Calculated properties

compound & symmetry & case & functional & remark & result & experimental value \\
\hline
InN$_2$Ti$_6$Tl & P4/mmm, #123 & periodic 1/1 multilayer & PET-OMat-S (machine-learned potential) & - & bulk modulus B$_0$ 140 GPa & - \\
In4AlBP2Bi4 & C222 & 1 + 1 superlattice & r²SCAN+D4 & - & D(E) averaged from about 0.4 eV below to about 0.4 eV above E$_F$ 0.089 states/eV per atom & - \\
IrNi$_2$Sc$_4$Zn & R-3m, #166 & - & TM & - & calculated energy gap 0.00 eV & - \\
NbSeSH & P3m1 & 3 + 3 superlattice & r²SCAN+D3(BJ) & - & electron effective mass m* 0.87 m₀ & - \\
AsLa$_2$PPd$_4$Sb$_2$ & P-4m2, #115 & periodic 1/1 multilayer & r²SCAN+SOC & - & D(E) averaged from about 0.4 eV below to about 0.4 eV above E$_F$ 0.361 states/eV per atom & - \\
As$_2$Ga$_3$In$_3$Sb$_4$ & C222, #21 & periodic 1/1 multilayer & r2SCAN meta-GGA & - & density ρ 6.884 g/cm3; average nearest-neighbor distance 2.772 Å; lattice constant a 3.146 Å; lattice parameter b 23.25 Å; unit cell dimension c 7.851 Å; mean bond length at the Ga site for 6-fold coordination 2.887 Å & - \\
InNb$_2$PdV$_2$ & Cmmm, #65 & periodic 1/1 multilayer & BEEF-vdW & doubtful: it includes the strain energy of another functional's geometry & heat of formation -0.06 eV per atom & - \\
AgLaPdPtAl2 & P2/m & 1 + 1 superlattice & r²SCAN+SOC & - & cell volume per atom 19.4 Å³/atom & - \\
Y3PSbAs & Pmmn & 2 + 2 superlattice & PET-OMAD-S (machine-learned potential) & - & heat of formation -1.46 eV per atom & - \\
AuGeLa$_2$SiZn & P3m1, #156 & periodic 2/2 multilayer & DFT (PBEsol) & - & D(E) averaged from about 0.4 eV below to about 0.4 eV above E$_F$ 0.652 states/eV per atom & - \\
AlGa$_2$Ir$_2$LaY & Cm, #8 & periodic 1/1 multilayer & HSE06 hybrid DFT & - & calculated energy gap 0.00 eV & - \\
GaSe & - & 2D form, 2L, θ = 180°, Se aligned over a deeper Se atom & DFT-LDA & - & bilayer binding energy 0.153 J/m² & - \\
Ti$_3$Zn & Pm-3m, #221 & - & r2SCAN meta-GGA & - & cell volume per atom 16.0 Å³/atom & - \\
CaO$_2$Sr & R-3m, #166 & periodic 2/2 multilayer & MVS & - & electron effective mass m* 0.54 m₀ & - \\
Ag$_2$AsCaPSr & P-3m1, #164 & periodic 2/2 multilayer & PET-OMAD-S (machine-learned potential) & - & bulk modulus B$_0$ 60 GPa & - \\
CoCu$_2$Ni & Imm2, #44 & - & r2SCAN meta-GGA & doubtful: it includes the strain energy of another functional's geometry & heat of formation 0.09 eV per atom & - \\
Sc2Ti2GaGe & P4/nmm & 2 + 2 superlattice & optPBE-vdW & - & optical reflectance for 589 nm light 52.74 %; index of refraction at 589 nm 3.170; extinction coefficient at 589 nm 3.073; index of refraction at 193 nm 1.505; extinction coefficient at 193 nm 2.586 & - \\
CrWB8 & P2/m & 1 + 1 superlattice & DFT (PBEsol) & - & D(E) averaged from about 0.4 eV below to about 0.4 eV above E$_F$ 0.126 states/eV per atom & - \\
PdSn & Pnma, #62 & - & MACE-MPA-0 (machine-learned potential) & - & cell volume per atom 19.9 Å³/atom & volume = 18.74 Å³/atom (diffraction) \\
FeGa$_2$MnNi$_4$ & P4/mmm, #123 & - & mBEEF & - & magnetic moment per atom 1.09 μ_B/atom & - \\
AgAsGa$_3$PSe$_2$ & Pmm2, #25 & periodic 3/3 multilayer & DFT (PBEsol) & - & heat of formation -0.36 eV per atom & - \\
alpha-MoB2 & P6/mmm & - & HSE06 hybrid DFT & doubtful: it includes the strain energy of another functional's geometry & heat of formation -0.26 eV per atom & formation enthalpy = -96.3 kJ/mol (hexagonal, 298 K) \\
NbTi$_3$ & Pmmn, #59 & - & LAK & - & D(E) averaged from about 0.4 eV below to about 0.4 eV above E$_F$ 1.159 states/eV per atom & - \\
SiTiZr & P4/nmm, #129 & periodic 1/1 multilayer & AM05 & - & D(E) averaged from about 0.4 eV below to about 0.4 eV above E$_F$ 0.841 states/eV per atom & - \\
IrMgVZn & F-43m, #216 & - & RPA@r²SCAN & - & heat of formation -0.28 eV per atom & - \\
ZrNbGa & P4/nmm & - & DFT (PBEsol) & - & cell volume per atom 18.4 Å³/atom & - \\
cubic Laves phase Al$_2$La & Fd-3m, #227 & - & SevenNet-0 (machine-learned potential) & - & longitudinal sound velocity v$_l$ (polycrystalline) 4.241 km/s; isotropic aggregate V$_S$ 1.765 km/s; Debye temperature derived from elastic moduli 210.6 K & Debye temperature = 331 K (calorimetric) \\
PbPt$_2$Y & P6$_3$/mmc, #194 & - & optB88-vdW & doubtful: it includes the strain energy of another functional's geometry & heat of formation -0.81 eV per atom & - \\
LaCeAu2Sb2Bi2 & Pmm2 & 1 + 1 superlattice & DFT (PBEsol) & - & magnetic moment per atom 0.04 μ_B/atom & - \\
SiTaTi & P4/mbm, #127 & periodic 1/1 multilayer & PET-MAD-S 1.6 (machine-learned potential) & - & bulk modulus B$_0$ 156 GPa & - \\
AlAuZn & P4/mmm, #123 & periodic 4/4 multilayer & optPBE-vdW & - & D(E) averaged from about 0.4 eV below to about 0.4 eV above E$_F$ 0.335 states/eV per atom & - \\
Ge$_2$Pt & Pnnm, #58 & - & r2SCAN meta-GGA & - & cell volume per atom 17.7 Å³/atom & volume = 17.39 Å³/atom (diffraction) \\